Gd5CuBi3 [P63/mcm] by r2SCAN+rVV10 -> average volume per atom 27.2 Å^3/atom
BiSbO4 [P21/c] by r2SCAN -> average volume per atom 13.8 Å^3/atom; vs experiment: BiSbO4 (C2/c): volume 12.86 Å³/atom (293 K, diffraction)